Calculated properties

Task: estimate the GGA-PBE result for a (10-10)-cut slab of scandium vanadium nitride Sc2VN3 (~8 Å thick ({211} of the parent cubic lattice), outermost Sc replaced by In).
Answer: WF 4.69 eV

Task: estimate the GGA-PBE result for the (001) surface of MnFe6 (C2/m) (5.6 Å film).
Answer: WF 4.27 eV

Q: What does r²SCAN give for a full-Heusler GeMnRh2(110) slab (8.5-Å-thick slab)?
A: The WF is 4.68 eV.

Task: estimate the GGA-PBEsol result for the (001) surface of AuSn2 (I4/mmm) (12.9 Å film).
Answer: WF 4.34 eV

Experimentally, TaS2 (P63/mmc) has a work function of 5.6 eV.
Task: estimate the r²SCAN+rVV10 result for a nanosheet of 2H-tantalum disulphide (1-layer).
Answer: WF 6.07 eV

When ZrN (Fm-3m) is measured, the work function is 3.9 eV.
Task: estimate the GGA-PBE result for a rock-salt zirconium(III) nitride(001) slab (4.6-Å-thick slab).
Answer: WF 2.58 eV

Q: What does GGA-PBE give for the (010) surface of CoWP (Pnma) (7.5 Å film)?
A: The WF is 4.80 eV.

Task: estimate the AM05 result for a (100)-cut slab of titanium niobium oxide TiNbO4 (t_film ≈ 10 Å, surface ∥ parent {110}_tet).
Answer: WF 4.79 eV